crystal  space group  case  experiment  method  result
rhombohedral AcNaPo<sub>2</sub>  R-3m  (11-20) surface, film thickness 12.0 Å  -  HSE06  theoretical minimum direct band gap 1.672 eV
orthorhombic ZnSn<sub>2</sub>O<sub>3</sub>  Pmn2<sub>1</sub>  2D slab, 2 monolayers  -  HSE06+D3(BJ)  theoretical minimum direct band gap 2.711 eV; hole conductivity effective mass (directional harmonic mean) 1.485 m0
monoclinic WTi<sub>2</sub>CaO<sub>8</sub>  C2/m  (110) surface, film thickness 14.1 Å  -  HSEsol+SOC  theoretical minimum direct band gap 3.715 eV
K2CdSbH  P21/m  (100) surface, 14.1 Å film  -  HSEsol  theoretical minimum direct band gap 1.283 eV
monoclinic CsO<sub>3</sub>  P2<sub>1</sub>/c  (001) surface, film thickness 7.7 Å  -  HSE06  theoretical minimum direct band gap 1.279 eV
orthorhombic Ag<sub>2</sub>ClBr  Fmm2  (100) surface, film thickness 11.2 Å  -  mTASK  theoretical minimum direct band gap 3.313 eV
Rb3HCl2  -  (11-20) film, about 9 Å thick ({110} on the underlying cubic axes)  -  HSEsol  theoretical minimum direct band gap 3.638 eV
ScTlGeCl6  P312  -  -  HSE06  theoretical minimum direct band gap 4.425 eV
Cd5S2Se3  C2  -  -  r²SCAN  theoretical minimum direct band gap 1.208 eV
monoclinic Sb<sub>6</sub>S<sub>2</sub>Se<sub>2</sub>Te<sub>5</sub>  C2/m  2D slab, 1 monolayer  -  HSE06+D3(BJ)  theoretical minimum direct band gap 1.137 eV
cubic AuLaSrGe  F-43m  (110) surface, film thickness 5.3 Å  -  HISS+SOC  theoretical minimum direct band gap 0.982 eV
hexagonal Be<sub>3</sub>N<sub>2</sub>  P6<sub>3</sub>/mmc  (10-10) surface, film thickness 7.4 Å  Be3N2 (Ia-3): band gap = 3.8 eV (film, ellipsometry)  N12-SX  theoretical minimum direct band gap 4.063 eV
PbSnSe2  R-3m  (11-20) surface, 4.3 Å film  -  HISS  theoretical minimum direct band gap 2.047 eV
MgAg2SiS4  I-42m  -  -  PBEsol  theoretical minimum direct band gap 1.482 eV
tetragonal TaLaO<sub>4</sub>  I4<sub>1</sub>/a  -  -  HSE06  theoretical minimum direct band gap 6.382 eV
orthorhombic HgCaSrAs<sub>2</sub>  Cmc2<sub>1</sub>  -  -  HSE06  theoretical minimum direct band gap 0.742 eV
Cd5ZnS2Se4  P31m  (10-10) surface, 6.3 Å film  -  HSE06  theoretical minimum direct band gap 2.744 eV
rhombohedral GaPdO<sub>2</sub>  R-3m  (11-20) surface, film thickness 5.9 Å  -  HSE06  theoretical minimum direct band gap 0.718 eV
monoclinic LaAcS<sub>4</sub>  Cm  (010) surface, film thickness 5.2 Å  -  HSE06  theoretical minimum direct band gap 3.600 eV
Sr2SnO4  Cmce  (110) surface, 13.0 Å film  bulk Sr2SnO4 (Cmce): optical gap = 4.6 eV (roughly, at an unstated temperature, by optical absorption)  LDA  theoretical minimum direct band gap 2.445 eV
orthorhombic SnGe<sub>3</sub>  Imm2  (110) surface, d<sub>slab</sub> = 11.9 Å, hydrogen termination  -  HSE03+SOC  theoretical minimum direct band gap 0.867 eV
orthorhombic In<sub>2</sub>SeS  Pmn2<sub>1</sub>  2D slab, 3 monolayers  -  HSE06+D3  theoretical minimum direct band gap 1.817 eV
InAlSe2  P-1  (100) surface, 14.8 Å film  -  PBEsol  theoretical minimum direct band gap 1.271 eV
tetragonal ZnMg<sub>2</sub>O<sub>3</sub>  P4/nmm  (100) surface, film thickness 9.0 Å  -  r²SCAN  theoretical minimum direct band gap 1.482 eV
RbGaP  C2/m  (010) surface, 5.9 Å film  -  HSE06  theoretical minimum direct band gap 0.988 eV
orthorhombic HgTl<sub>2</sub>Se<sub>2</sub>  Pbam  (010) surface, film thickness 17.1 Å  -  HISS  theoretical minimum direct band gap 1.769 eV
MgCd4S2Te3  R3m  -  -  HSE06  theoretical minimum direct band gap 0.973 eV
BaMgS2  Pnma  (001) surface, 6.9 Å film  -  HISS  theoretical minimum direct band gap 3.719 eV
monoclinic Ta<sub>2</sub>Sr<sub>2</sub>O<sub>7</sub>  C2/m  (110) surface, film thickness 16.7 Å  bulk Ta2Sr2O7 (Cmcm): band gap = 4.6 eV (powder)  HSE12s+SOC  theoretical minimum direct band gap 5.717 eV
monoclinic CaRb<sub>2</sub>Br<sub>4</sub>  C2/m  (010) surface, film thickness 10.8 Å  -  HSE06  theoretical minimum direct band gap 4.816 eV
Zn5STe4  Imm2  (100) surface, 6.3 Å film  -  LDA  theoretical minimum direct band gap 1.864 eV
tetragonal AlIn<sub>2</sub>N<sub>3</sub>  I-4m2  (100) surface, film thickness 5.1 Å  -  HSE12  theoretical minimum direct band gap 1.752 eV